Calculated properties

monoclinic Zn₅MgS₂Te₄ (space group Cm) by HSE => atomic volume 26.3 Å³/atom
orthorhombic In₂Ir₃CoZr₂ (space group C222) by HSE => atomic volume 16.6 Å³/atom
rhombohedral Al₅N₂P₂Sb (space group R3m) by PET-OMat-S (machine-learned potential) => atomic volume 17.5 Å³/atom
monoclinic Cu₂MgSiO₃Se (space group Cm) by GGA-PBEsol => atomic volume 14.0 Å³/atom
Zr2PdNi3Al2 (space group P3m1) by HISS => atomic volume 15.0 Å³/atom
orthorhombic Sr₆SiGeO₂ (space group Imm2) by MACE-MPA-0+D3(BJ) (machine-learned potential) => atomic volume 24.8 Å³/atom
rhombohedral Pt₂Ti₂GeSi (space group R3m), (0001)-plane biaxial strain: -3% by r²SCAN => atomic volume 16.6 Å³/atom
tetragonal TaSb₂ (space group P4/nmm) by vdW-DF-cx => atomic volume 22.5 Å³/atom
monoclinic AgYCaS₃ (space group C2/m) by HSE => atomic volume 22.1 Å³/atom
tetragonal FeAgSb (space group P4/nmm) by r²SCAN => atomic volume 18.7 Å³/atom
orthorhombic CuNa₂RbO₂ (space group Pnnm) by r²SCAN => atomic volume 17.8 Å³/atom
wurtzite InN, (101̄0)-plane biaxial strain: -4.5% by r²SCAN => atomic volume 14.9 Å³/atom [experimental value: unstrained InN (P63mc): volume = 15.39 Å³/atom (diffraction)]
tetragonal Al₃AsSb₂ (space group I4̄m2), (001)-plane biaxial strain: -2.4% by PET-OMAD-S+D3(BJ) (machine-learned potential) => atomic volume 25.5 Å³/atom
ScZr2 (space group I4/mmm) by GGA-PBEsol => atomic volume 22.5 Å³/atom
Lu2HfIr3Co3In3 (space group Imm2) by r²SCAN (remark: not the ground state) => atomic volume 16.8 Å³/atom
orthorhombic AgLiTe (space group Cmme) by PET-OMat-S+D3(BJ) (machine-learned potential) (remark: doubtful: it relaxed to a cell whose proportions differ from the given one's by over 8%) => atomic volume 25.2 Å³/atom
orthorhombic In₃CoNi₂ (space group Cmmm) by r2SCAN+rVV10 => atomic volume 16.7 Å³/atom
tetragonal Al₂BaTe₄ (space group P4/nbm) by N12 => atomic volume 34.5 Å³/atom [experimental value: volume = 34.77 Å³/atom (diffraction)]
MgZr4Zn (space group P4/mmm) by LDA => atomic volume 20.1 Å³/atom
HfMg5 (space group P2/m) by r²SCAN => atomic volume 21.9 Å³/atom
tetragonal AlNi₆Zr (space group P4/mmm), under 4 GPa pressure by r2SCAN+SOC => atomic volume 11.6 Å³/atom
MoGa (space group Cmcm) by MACE-MPA-0 (machine-learned potential) => atomic volume 15.2 Å³/atom
ZnNi2AuN (space group P4/mmm) by PET-OMat-S (machine-learned potential) => atomic volume 12.0 Å³/atom
Hf3S4Se2 (space group Cm) by HSE06+D3(BJ) => atomic volume 22.1 Å³/atom